DFT results

| Compound | Symmetry | System | Method | Remark | Result | experiment |
|---|---|---|---|---|---|---|
| HfFeCo₃Ni₃ | P4mm | - | PET-OMat-S (machine-learned potential) | - | bulk modulus 173 GPa | - |
| Fe₃Co₃Ni₂ | Pmmm | - | WC | - | density of electronic states g(E) within roughly 0.2 eV on either side of the Fermi level 1.024 states/eV per atom; spin polarization near the Fermi level -37.48 %; maximum site-projected spin moment 2.570 μB | - |
| cubic calcium difluoride | - | - | PBE | - | static dielectric constant 8.5 | static permittivity = 6.7 (fluorite, 293 K) |
| MoAg | Cmmm | biaxially strained by -1% in the (100) plane | r2SCAN | - | computed electronic band gap 0.00 eV | - |
| Mn6AgZnN2 | P4/mmm | +3% uniaxial strain along [110] | LDA | - | unit-cell parameter a 3.757 Å; cell length c 7.504 Å; theoretical density 8.330 g/cm^3; nearest-neighbor distance averaged over all atoms 2.017 Å; shortest Mn–X distance (X in the first shell) 1.861 Å; d_max from Mn to its first coordination shell 1.891 Å | - |
| TiYAl₂O₆ | P4/mmm | - | BLYP | - | magnetic moment per atom 0.10 μ_B/atom | - |
| Ga₄Te₂SeS | Cm | - | PBE+D3(BJ) | without LO-TO splitting | ω_max(Γ) 309 cm⁻¹ | - |
| HfZrTiSiO₈ | I4̄m2 | biaxially strained by +0.8% in the (001) plane | CHGNet 0.3.0 (machine-learned potential) | - | cell volume per atom 11.9 Å³/atom | - |
| trigonal tellurium | P3₁21 | biaxially strained by -2% in the (0001) plane | PBEsol | - | elastic strain energy 4.263 meV atom⁻¹; average of the two in-plane principal stresses (tension taken as positive) -0.974 GPa | - |
| ordered GaP₀.₅As₀.₅ | Pm | - | PET-OMat-S (machine-learned potential) | - | wavenumber of the lowest-lying optical phonon at the Brillouin zone centre (negative if imaginary) 55.55 cm⁻¹ | - |
| ZnAg₇ | Pmm2 | - | MACE-MPA-0 (machine-learned potential) | without LO-TO splitting | ω_max(Γ) 151 cm⁻¹ | - |
| rock-salt sodium bromide | Fm3̄m | - | MACE-MPA-0 (machine-learned potential) | - | cell volume per atom 27.6 Å³/atom | volume = 26.65 Å³/atom (305 K, diffraction) |
| MoAs (molybdenum monoarsenide) | P6₃/mmc | - | LDA | doubtful: it includes the strain energy of another functional's geometry | formation energy from the elements -0.29 eV/atom | - |
| GeSi₂C₂ | Imm2 | - | rev-vdW-DF2 | - | computed electronic band gap 0.00 eV | - |
| WMoTe4 | P-6m2 | +3% biaxial strain in the (0001) plane, other dimensions held | HSE06@PBE | - | computed min. direct gap 1.230 eV | - |
| WMoRuO₉ | P4mm | biaxially strained by -1% in the (110) plane | PET-OMat-S (machine-learned potential) | - | cell volume per atom 13.7 Å³/atom | - |
| Sr₂PVO₆ | I4/mmm | - | PBE+U | - | unit-cell parameter a 5.345 Å; cell length c 7.725 Å | - |
| Pb₂CdS₃ | P3̄m1 | - | PBE | - | Debye temperature derived from elastic moduli 205.3 K | - |
| Ca4Cr6WO16 | C2 | - | PBE+U | - | cell volume per atom 16.9 Å³/atom | - |
| Cd3AsSb | Cmme | - | PET-MAD-S 1.6 (machine-learned potential) | - | cell volume per atom 27.9 Å³/atom | - |
| CaMn₂Sb₂ | P3̄m1 | - | r2SCAN | - | computed min. direct gap 1.156 eV | - |
| Mg₂LaTaO₆ | R3̄ | - | revPBE | - | computed min. direct gap 4.474 eV | - |
| VTiTaC3 | I4mm | -1.6% biaxial strain in the (001) plane | r2SCAN | - | density of electronic states g(E) within roughly 0.2 eV on either side of the Fermi level 0.415 states/eV per atom | - |
| NaLiB₂O₄ | I4̄ | - | PBE+D3(BJ) | doubtful: the cell isn't fully relaxed | directionally averaged hole effective mass (harmonic mean) 3.291 mₑ | - |